DFT results

At the r2SCAN+rVV10 level, the (110) surface plane of Ta2Tl4S11 (P-1, #2) (TlS3-terminated, with Tl beneath, from the bulk band edges) shows an EA of 3.50 eV.
According to HSE06 hybrid DFT, the (01-11) surface plane of Cu2Mg2Sr3As4 (P-3m1, #164) (terminated by Sr (out of SrAs), with Cu, As (out of SrAs) and As beneath, from the bulk band edges) has an EA of 1.21 eV.
At the r2SCAN meta-GGA level, the (010) surface of CuAlTeSe (Cc) (ending in AlTeSe over Cu, from the bulk band edges) shows an EA of 3.58 eV.
According to HSE06 hybrid DFT, the (110) surface plane of dipotassium tetrachlorozincate (K2ZnCl4) (Pna2_1, #33) (terminated by 2 Cl, with K beneath, from the bulk band edges) has an EA of 1.35 eV.
According to HSE06 hybrid DFT, the (010) surface of Rb4P2S6·6H2O (P21/c) (ending in 2 H (out of SH2) over O (out of RbO), Rb (out of RbO), S (out of SH2), Rb, H, HO, S, O, S, H, H, 2 P, H, H, S, O, S, HO, H, Rb, SH2, RbO, RbO, SH2 and Rb, from the bulk band edges) has an EA of 1.24 eV.
According to HSE06 hybrid DFT, the (1110) surface plane of Cd4MgTe5 (I-4m2, #119) (Cd4MgTe5-terminated, with Cd4MgTe5 beneath, from the bulk band edges) has an EA of 3.99 eV.
According to HSE06 hybrid DFT, the (010) surface plane of gold sesquioxide (Au2O3) (Fdd2, #43) (O-terminated, with Au beneath, from the bulk band edges) has an EA of 4.92 eV.
According to HSE06 hybrid DFT, the (10-10) surface of SrAl12O19 (P63/mmc) (ending in Sr (out of SrAl6O2) over O, half a plane of O, Al6O2 (out of SrAl6O2) and 2 O, from the bulk band edges) has an EA of 0.60 eV.
At the HSE06 hybrid DFT level, the (011) surface plane of TbLiO2 (Pnma, #62) (O-terminated, with Li beneath, from the bulk band edges) (remark: 4f levels left out) shows an EA of 0.18 eV.
According to HSE06 hybrid DFT, the (20-1) surface plane of HfZn2O4 (C2/m, #12) (O-terminated, with Zn beneath, from the bulk band edges) has an EA of 3.64 eV.
According to HSE06 hybrid DFT, the (01-120) surface plane of Al4CdSb4S (R3m, #160) (Al4Sb4-terminated, with CdS beneath, from the bulk band edges) has an EA of 3.73 eV.
According to HSE06 hybrid DFT, the (11-20) surface plane of AlAuS2 (P6_3/mmc, #194) (AlAuS2-terminated, with AlAuS2 beneath, from the bulk band edges) has an EA of 4.22 eV.
At the HSE06 hybrid DFT level, the (001) surface plane of Y5Gd11O24 (C2, #5) (GdO2-terminated, with O, 2 Y, O, GdO2, GdO3 and 2 Gd beneath, from the bulk band edges) shows an EA of 0.55 eV.
At the r2SCAN+rVV10 level, the (10-11) surface plane of rubidium magnesium trichloride (RbMgCl3) (P6_3/mmc, #194) (terminated by Cl (out of RbCl3), with RbCl beneath, from the bulk band edges) shows an EA of 1.38 eV.
According to HSE06 hybrid DFT, the (11-20) surface plane of wurtzite zinc monoxide (P6_3mc, #186) (ZnO-terminated, with ZnO beneath, from the bulk band edges) has an EA of 4.48 eV. Experimentally, it has an electron affinity of 4.38 eV ((11-20) face).
At the r2SCAN meta-GGA level, the (10-14) surface plane of dolomite calcium magnesium dicarbonate (R-3, #148) (O-terminated, with O and CaMgC2O2 beneath, from the bulk band edges) shows an EA of 1.12 eV.
According to HSE06 hybrid DFT, the (101) surface plane of lithium hexafluorotitanate (Li2TiF6) (P4_2/mnm, #136) (LiF-terminated, with F beneath, from the bulk band edges) has an EA of 3.69 eV.
According to HSE06 hybrid DFT, the (10-10) surface plane of La2TeS2 (P-3m1, #164) (terminated by half a layer of Te, with LaS beneath, from the bulk band edges) has an EA of 3.25 eV.
According to HSE06 hybrid DFT, the (001) surface plane of scandium oxide chloride (ScOCl) (Pmmn, #59) (Cl-terminated, with Sc beneath, from the bulk band edges) has an EA of 3.26 eV.
At the HSE06 hybrid DFT level, the (001) surface plane of K2SnCl4·H2O (Pnma, #62) (terminated by half a layer of Cl, with H (out of HO), Sn, O (out of HO), H, half a layer of Cl, 2 K, 2 Cl, 2 Cl, 2 K, 2 Cl, H, HO, Sn, Sn, HO, H, 2 Cl and 2 K beneath, from the bulk band edges) shows an EA of 1.89 eV.
According to HSE06 hybrid DFT, the (101) surface plane of In2SbP (I-42d, #122) (terminated by half a layer of Sb, with In beneath, from the bulk band edges) has an EA of 4.00 eV.
At the r2SCAN meta-GGA level, the (110) surface plane of RhSbS (P2_13, #198) (S-terminated, with Rh beneath, from the bulk band edges) shows an EA of 4.11 eV.
According to HSE06 hybrid DFT, the (110) surface plane of BeMgSe2 (I-42d, #122) (Se-terminated, with MgBe beneath, from the bulk band edges) has an EA of 2.87 eV.
At the r2SCAN meta-GGA level, the (112) surface of MgB2C2 (Cmce) (ending in half a plane of B4C2 over C, from the bulk band edges) shows an EA of 3.02 eV.
At the r2SCAN+rVV10 level, the (001) surface of SrAg2SiSe4 (I222) (ending in Ag over 2 Se, from the bulk band edges) shows an EA of 3.93 eV.
At the HSE06 hybrid DFT level, the (021) surface plane of C12H10MgO5S (C2/c, #15) (terminated by 2 H, with half a layer of H2O2 and C2HO beneath, from the bulk band edges) shows an EA of 2.12 eV.
According to HSE06 hybrid DFT, the (01-1) surface of As2Te3O11 (P-1) (ending in Te3O8 over 3 O, from the bulk band edges) has an EA of 2.73 eV.
According to r2SCAN meta-GGA, the (001) surface plane of lanthanum orthoantimonate (LaSbO4) (P2_1/c, #14) (O-terminated, with LaO beneath, from the bulk band edges) has an EA of 2.16 eV.
According to HSE06 hybrid DFT, the (0001) surface plane of ilmenite magnesium metastannate (Mg-terminated, with 3 O beneath, from the bulk band edges) has an EA of 2.44 eV.
At the HSE06 hybrid DFT level, the (001) surface plane of alpha-Ga4GeO8 (O-terminated, with Ga beneath, from the bulk band edges) shows an EA of 4.92 eV.
At the HSE06 hybrid DFT level, the (111) surface plane of dipotassium telluride (K2Te) (Fm-3m, #225) (K-terminated, with Te beneath, from the bulk band edges) shows an EA of 1.04 eV.
At the r2SCAN meta-GGA level, the (100) surface plane of Nb2O2F3 (C2/c, #15) (terminated by half a layer of F, with F and Nb beneath, from the bulk band edges) shows an EA of 5.31 eV.